Tl$_2$Hg$_3$Te$_4$ (space group C2/c); DD-r²SCANH with spin-orbit coupling; theoretical E$_{gap}$ 1.16 eV; vs experimental value: optical gap 0.9 eV (at an unstated temperature)
Cd$_4$BeTe$_5$ (space group I$\bar{4}$), temperature: 300; Boltzmann equation in the hybrid HSE06; HSE06-BTE ⟨κ$_l$⟩ at 300 K 4.29 W/m·K; HSE06 Boltzmann-transport lattice thermal conductivity κ$_l$ along the poorest-conducting direction at 300 K 3.95 W/m·K; anisotropy factor κ$_{lat}$(max)/κ$_{lat}$(min) at T = 300 K from the BTE with the HSE06 hybrid functional 1.13; mean relative phonon linewidth at 300 K (BTE, HSE06) 1.19 %
LiPrSb (space group P4/nmm), (001) surface; DFT-r2SCAN; surface energy per unit area 0.74 J/m²
HfVO4 (space group C2/m); DFT-HSE06; phonon mean free path at which the normalized cumulative κ$_L$ reaches 0.5 (BTE with HSE06, T = 300 K) 53.7 nm; τ$_{4ph}$⁻¹/τ$_{tot}$⁻¹ for heat-carrying phonons at T = 300 K (HSE06, Boltzmann equation) 7.9 %
MnCoAl$_2$ (space group P4/mmm); DFT-r2SCAN; shear modulus μ 100 GPa; Young's modulus (Y) 235 GPa
Ga2GeO5 (space group Pnnm); an optimally tuned hybrid (PBE-based, with a spin-orbit correction); theoretical E$_g$,dir − E$_g$,fund (OT hybrid functional) 0.00 eV
LiEr4Ge4 (space group Pnma), (121) surface; DFT-r2SCAN; WF 2.61 eV
CuGeON (space group Pmc2$_1$); r²SCAN+rVV10; cell volume per atom 12.9 Å³/atom
TiGeO3 (space group R-3); HSE06+D3; theoretical minimum direct band gap 2.43 eV; crystal density 4.17 g/cm³; decomposition energy ΔE$_d$ (compound minus competing phases) 138 meV per atom
La$_3$ZnO$_6$ (space group Cmc2$_1$); DFT-r2SCAN; enthalpy of formation -3.02 eV per atom
CuCd$_2$GaS$_4$(11$\bar{1}$) surface (space group Cm); DFT-r2SCAN; surface energy per unit area 0.36 J/m²
Mn$_3$Fe$_4$V$_6$O$_{24}$ (space group P$\bar{1}$); HSE06, on the structure from r²SCAN+U+rVV10; electronic dielectric constant 4.59
In$_4$SnSb$_2$Se (space group I$\bar{4}$2m); r²SCAN+rVV10; net spin moment 0.00 μB/atom
Li$_4$HgBi$_3$(111) surface (space group P4/mmm); r²SCAN+rVV10; WF 3.70 eV
Ir2Si (space group Pnma); DFT-PBEsol; crystal density 17.12 g/cm³; decomposition energy ΔE$_d$ (compound minus competing phases) 33 meV per atom; N(E$_F$) 0.48 per eV per atom; vs experimental value: density 17.066 g/cm³ (X-ray)
CsMgVF$_6$ (space group Imma), temperature: 300, mass of: Mg, mass: 50.9; Boltzmann equation in r²SCAN+U, with Mg's mass set to 50.9 (remark: without scattering by spins); r2SCAN+U Boltzmann-transport lattice thermal conductivity κ$_{lat}$ at 300 K, averaged over x, y and z, with the mass of one element artificially changed 1.50 W/m·K; maximum directional κ$_{lat}$ at T = 300 K from the phonon BTE with r²SCAN+U force constants and an artificial mass for one element 1.56 W/m·K; lowest directional κ$_L$ at 300 K (r2SCAN+U, phonon BTE, one element's mass altered) 1.43 W/m·K; ratio of highest to lowest directional lattice thermal conductivity at 300 K from the Boltzmann transport equation with r2SCAN+U and a modified atomic mass for one element 1.10; r2SCAN+U BTE mean phonon thermal conductivity κ$_{ph}$ at 300 K with no isotope disorder and the mass of one element substituted 1.51 W/m·K; a-axis lattice thermal conductivity at 300 K (BTE, r2SCAN+U, atomic mass of one element modified) 1.52 W/m·K
BaSr$_3$Bi$_2$O (space group I4mm); perturbation theory (r²SCAN); high-frequency dielectric constant used as input to AMSET 8.2
LaCu3Al2 (space group Cmmm), (130) surface; DFT-r2SCAN; surface energy per unit area 1.45 J/m²
ThNiSn (space group F$\bar{4}$3m); phonons at Γ and the response to a field (r²SCAN+rVV10); static permittivity entered in the AMSET transport calculation 30.5; effective energy of the polar optical phonons 20 meV
Rh$_4$Zn$_3$Sb (space group Im$\bar{3}$m); DFT-r2SCAN; shear modulus μ 85 GPa; Young's modulus (Y) 223 GPa
Cu$_2$GaAlSe$_4$ (space group I$\bar{4}$); AMSET without the carriers' screening of phonons (r²SCAN's bands fitted to HSE06's, with spin-orbit coupling); Fröhlich scattering fraction for electrons in the impurity-free crystal at 600 K 93 %; AMSET peak σS² along the most favourable axis divided by σS² along the least favourable axis at equal n-type doping and 600 K 1.1; AMSET-calculated best-axis power factor (PF) at 600 K, maximized over electron concentration 7.4 μW/(cm K²); n-type electrical conductivity from AMSET at a carrier density of 10¹⁹ cm⁻³ and T = 600 K 267 S/cm; electron mobility at n = 10¹⁹ cm⁻³ and 600 K (AMSET) 167 cm2/V·s
Ca3Sc2Ge3O12 (space group Ia-3d); DFT-r2SCAN; shear modulus μ 71 GPa; Young's modulus (Y) 180 GPa
MAX-phase Ti$_2$GaN(10$\bar{1}$0) surface; DFT-r2SCAN; WF 3.88 eV
Ta$_3$AlC (space group Cmcm); DFT-r2SCAN; net spin moment 0.00 μB/atom
Ag2HgSiSe2S2 (space group C2); phonons at Γ and the response to a field (r²SCAN); static permittivity entered in the AMSET transport calculation 14.0; effective energy of the polar optical phonons 14 meV
Ti$_6$AlGe (space group P$\bar{6}$m2); DFT-r2SCAN; shear modulus μ 38 GPa; Young's modulus (Y) 103 GPa
Hg$_2$BeTe$_3$(100) surface (space group Cmc2$_1$); r²SCAN+rVV10; VBM depth below vacuum 5.22 eV
CaMg2F6 (space group C2/m); GW (G0W0@r²SCAN); theoretical E$_{gap}$ 12.16 eV
Y$_5$ZrN$_4$ (space group C2/m); linear response in r²SCAN; electron-phonon coupling strength 0.33
AgCuCdSiTe4 (space group I-4), temperature: 300; Boltzmann equation in PBEsol; isotropic average of κ$_{ph}$ at T = 300 K from the Peierls-Boltzmann equation at the PBEsol level 2.45 W/m·K; lowest directional κ$_L$ at 300 K from the PBEsol phonon Boltzmann transport equation 2.22 W/m·K; ratio of highest to lowest directional lattice thermal conductivity at 300 K from the Boltzmann transport equation with PBEsol 1.16; mean relative phonon linewidth at 300 K (BTE, PBEsol) 2.65 %; coherence fraction κ$_C$/κ$_L$ at 300 K (PBEsol, BTE) 3.09 %
NaAs (space group P2$_1$/c); r²SCAN+rVV10; incompressibility 30 GPa
ZrGa3 (space group I4/mmm); DFT-r2SCAN; cell volume per atom 17.2 Å³/atom; vs experimental value: volume 17.21 Å³/atom (diffraction)